Cs2PbSnI6 (P4/mmm); DFT (PBE); electron band mass: 0.15 m0
PdAu3In (P3m1); revPBE; average DOS within approximately ±0.2 eV of the Fermi level: 0.356 states/eV per atom
MnBi intermetallic (P6_3/mmc), -2.25% (11-20) biaxial strain; PET-OMat-S (machine-learned potential); strain energy Es: 7.483 meV/atom; ⟨σ∥⟩ (tension positive): -2.370 GPa
FePd intermetallic (P6_3/mmc), -2% (0001) biaxial strain; DFT (PBEsol); ε⊥ (normal to the (0001) plane): 1.449 %
Mg2ScGa3O8 (magnesium scandium gallium oxide) (Cm), -1.5% (001) biaxial strain; MACE-MPA-0+D3(BJ) (machine-learned potential); atomic volume: 11 Å³/atom
Pb3F5I (Cmc21), +3.6% shear strain between [010] and [100]; DFT (PBEsol) (remark: doubtful); electron band mass: 0.82 m0
GdZnTl (P63/mmc); MACE-MPA-0 (machine-learned potential); Hill shear modulus: 38.71 GPa; Hill Young's modulus EH: 94.45 GPa; second-order elastic constant C11: 120.2 GPa; second-order elastic constant C12: 35.78 GPa; second-order elastic constant C13: 32.46 GPa; second-order elastic constant C33: 76.50 GPa
Al5GaP3As3 (P3m1), at 2 GPa; DFT (PBEsol); computed energy band gap: 1.2 eV
HfZrTiN3 (hafnium zirconium titanium nitride) (C2/m); PET-OMat-S (machine-learned potential); ΔEf: -1.7 eV/atom
PdNi3Ge4 (palladium nickel germanide) (Pm), -2.25% [001] uniaxial strain; DFT (r2SCAN); average DOS within approximately ±0.2 eV of the Fermi level: 0.259 states/eV per atom
Sb2SeTe2 (R3m); PBE+D3(BJ) (remark: without LO-TO splitting); highest Γ-point phonon frequency: 179 cm⁻¹; vs lab value: Sb2SeTe2 (rhombohedral tetradymite-type, R-3m): highest zone-centre phonon 168 cm⁻¹ (300 K, polarised micro-Raman)
VTi4CN4 (Immm), -1.5% (001) biaxial strain; DFT (r2SCAN); computed energy band gap: 0.0 eV
AlInN2 (Pm), Pm order with 44% unlike pairs; DFT (PBE) (remark: doubtful: it includes the strain energy of another functional's geometry); ΔEf: -0.3 eV/atom
In2GaAlS5O (Cm); DFT (PBEsol); electron band mass: 0.18 m0
HfNbV2S8 (hafnium niobium vanadium sulfide) (P2/m); revPBE (remark: doubtful: it includes the strain energy of another functional's geometry); ΔEf: -0.8 eV/atom
Sn2GeSi7 (R3m), +3% biaxial strain in the (0001) plane; DFT (r2SCAN); average DOS within approximately ±0.2 eV of the Fermi level: 0.028 states/eV per atom; strain energy Es: 21.49 meV/atom; ⟨σ∥⟩ (tension positive): 4.799 GPa
SrCuP (P63/mmc); MACE-MPA-0 (machine-learned potential); atomic volume: 21 Å³/atom
Au2CuIn3Sn6 intermetallic (Cm); DFT (PBEsol); ΔEf: 0.0 eV/atom
Ruddlesden–Popper Nb2SrLi2O7 (I4/mmm), +2% (001) biaxial strain; DFT (PBE); atomic volume: 12 Å³/atom; vs lab value: unstrained Nb2SrLi2O7 (I4/mmm): volume 11.76 Å³/atom (diffraction)
ordered Mg0.25Cd0.5Hg0.25Te (Pm), [010], [100] shear strain component = +2.25%; DFT-LDA; mean distance to the closest neighbouring atom: 2.770 Å; minimum first-shell distance around Mg: 2.754 Å; distance from Mg to its farthest first-shell neighbor: 2.768 Å
Sc2V3InO9 (scandium vanadium indium oxide) (P6_3cm); DFT (r2SCAN); computed E_CBM − E_VBM over the mesh k-points only (may exceed the true Eg, taken as 0 if below 0.1 eV): 0.39 eV
delta-ZnCl2; PET-OMat-S+D3(BJ) (machine-learned potential); atomic volume: 25 Å³/atom; vs lab value: ZnCl2 (P21/c): volume 25.10 Å³/atom (diffraction)
wurtzite InSb (P63mc), +0.8% uniaxial strain along [1-100]; SevenNet-0 (machine-learned potential); atomic volume: 37 Å³/atom; vs lab value: unstrained InSb (F-43m): volume 33.98 Å³/atom (diffraction)
CdZn2O3 (cadmium zinc oxide) (Imm2); DFT (PBE); computed energy band gap: 0.1 eV